DFT results

According to DFT-PBEsol, the CdGa4As4S(11-20) surface (space group R3m, No. 160) (6.0 Å thick) has a theoretical band-gap energy of 0.46 eV.

At the RPBE level, the FeRu3(0001) surface (space group P63/mmc, No. 194) (6.2 Å thick) (remark: doubtful) shows a WF of 4.63 eV.

According to DFT-PBE, CoIr3C (space group P4/mmm, No. 123) has a formation energy of 0.48 eV atom⁻¹.

According to DFT-PBEsol, the (10-10) surface of wurtzite ZnSe (space group P63mc) (7.0 Å film) (remark: doubtful: it includes the strain energy of another functional's geometry) has a γ_surf of 0.43 J/m2. In experiments on ZnSe (F-43m), the surface energy is 0.6 J/m² ((110) face, fracture energy, fracture experiments).

At the DFT-PBEsol level, ordered Hf0.5Ti0.5 (space group C2, No. 5) shows a closest atom–atom distance of 2.803 Å.

According to DFT-PBE, a sulfur-for-chlorine substitution (S_Cl) in a sheet of YCl (25% S substitution) (remark: doubtful) has a WF of 4.02 eV.

At the SCAN level, a sheet of 4H-SnS2 (space group P63mc) (1 layer) shows a theoretical band-gap energy of 1.86 eV. As measured, bulk SnS2 (4-layer polytype, P63mc) has a band gap of 2.22 eV (optical absorption).

At the DFT-PBEsol level, the RhCo(10-10) surface (space group R-3m, No. 166) (6.0 Å thick) shows an electronic density of states near the Fermi level (within about 0.2 eV) of 1.683 states/eV per atom, a spin polarization ratio near the Fermi energy of -22.95 % and a max. atomic spin moment ms of 1.915 Bohr magnetons.